LaNiBN (P4/nmm) by SevenNet-l3i5 (machine-learned potential) => mean atomic volume 13 Å³ per atom [measured: volume = 13.29 Å³/atom (diffraction)]
ordered Si0.75Ge0.25O2 (No. 115) by DFT (PBE) => mean atomic volume 18 Å³ per atom
CaBaLi2H6 (No. 225) by DFT (PBEsol) => mean atomic volume 11 Å³ per atom
TlScSe2 (No. 166) by DFT (PBEsol) => mean atomic volume 25 Å³ per atom